Calculated properties

Formula, Symmetry, Case, Method, Remark, Result, expt.
BiCuSeO, No. 129, "(100)-oriented surface, 7.9-Å-thick slab", HSEsol, -, calculated Eg 1.2 eV, "bulk BiCuSeO (ZrCuSiAs type, P4/nmm): band gap 0.8 eV"
Al2SiO5, No. 63, -, DFT (PBEsol), -, calculated minimum vertical band gap 5.591 eV, "Al2SiO5 (Pnma): band gap 9.1 eV (single crystal, XPS valence edge plus core-level electron energy loss onset)"
MgZnAl4O8, F-43m, "neutral O vacancy (next to 3 Al and 1 Zn), 28-atom cell, from the pure elements", DFT (PBE), doubtful: it includes the strain energy of another functional's geometry, formation energy E_f 5.5 eV, -
Ga2AlSbAs2, No. 5, -, DFT (PBEsol), -, atomic volume 25 Å³/atom, -
FeSe, No. 194, "(10-10)-oriented surface, 9.7-Å-thick slab", DFT (PBEsol), -, E_surf 0.8 J m-2, -
GeSiO4, P-421m, "(100) surface, 8.6 Å film", PBEsol+D3, doubtful: it includes the strain energy of another functional's geometry, E_surf 1.5 J m-2, -
InSb, -, "(110) slab, around 12 angstroms thick, outermost antimony swapped out for arsenic", HSE06@PBE, -, calculated Eg 0.9 eV, -
Cs2Tl2Cl3F3, R3m, -, HSE06 hybrid DFT, -, calculated Eg 3.2 eV, -
FeVSi2, No. 4, "(001)-oriented surface, 9.1-Å-thick slab", DFT-LDA, doubtful, work function Φ 4.0 eV, -
Ta2SnSe6, No. 12, -, PBE+D3(BJ), -, unit-cell edge length a 12.06 Å; lattice constant b 3.326 Å; unit-cell edge length c 10.74 Å; mass density 7.731 g/cm3; average distance from each atom to its closest neighbor 2.636 Å; conventional unit cell angle β 108.0 degrees, -
GeBiSbTe4, -, "neutral point defect V_Te (next to 3 Ge) in a sheet, 28-site supercell, all Δμ = 0 relative to the elemental phases", DFT (PBEsol), -, formation energy E_f 1.8 eV, -
Rb6PAs, P-6m2, "(11-20) surface, 12.2 Å film", PET-OMAD-S (machine-learned potential), "doubtful: the cells may differ in a second way, such as a distortion that only some of them made, so their differences needn't come from the stated change", E_surf 0.2 J m-2, -
FeCoB2, No. 38, "(010)-oriented surface, 4.3-Å-thick slab", DFT (PBE), -, density of states within about 0.2 eV of the Fermi energy 0.901 states/eV per atom; spin polarization near the Fermi level -46.11 %; highest spin moment of any atom 2.067 Bohr magnetons, -
Hf2Zr3C2N3, Immm, "(010) surface, 4.6 Å film", DFT (PBE), -, work function Φ 2.1 eV, -
ScNbB2, No. 26, "neutral point defect Sc_Nb, 32-site supercell, all Δμ = 0 relative to the elemental phases", PET-OMAD-S (machine-learned potential), -, formation energy E_f 0.6 eV, -
Si3Ge2Sn, No. 156, "neutral point defect V_Ge (site 1 of 2), 24-site supercell, all Δμ = 0 relative to the elemental phases", DFT (PBEsol), -, formation energy E_f 2.3 eV, -
portlandite CaH2O2, -, "free-standing 2D crystal, 4L", vdW-DF-cx, -, electron affinity 0.8 eV, -
NbP, No. 109, "(110)-oriented surface, 5.9-Å-thick slab", WC, doubtful: it includes the strain energy of another functional's geometry, E_surf 2.5 J m-2, -
RuAl2, No. 139, "(110)-oriented surface, 8.9-Å-thick slab", r2SCAN meta-GGA, -, work function Φ 4.5 eV, -
Ti2NbTa2C5, No. 8, "neutral point defect V_Ti (site 2 of 2), simulation box of 30 atoms", DFT (PBE), -, density of states within about 0.4 eV of the Fermi energy 0.268 states/eV per atom, -
MgZnSe2, No. 156, "point defect I_Se (site 2 of 6), substituted fraction x = 1/18", DFT-LDA, doubtful: it includes the strain energy of another functional's geometry, energy of substitution 1.7 eV, -
Pt2Ni2SiGe3, I4mm, -, DFT (PBE), "doubtful: the average over energy may be far from the value at the Fermi level itself, and can even change the other way", density of states within about 0.4 eV of the Fermi energy 0.266 states/eV per atom, -
InAlNSb, No. 156, "(11-20)-oriented surface, 5.8-Å-thick slab", optB88-vdW, doubtful, density of states within about 0.2 eV of the Fermi energy 0.109 states/eV per atom, -
SnSi, No. 51, "(001)-oriented surface, H-terminated 12.2 Å slab", DFT (PBE), doubtful, work function Φ 4.3 eV, -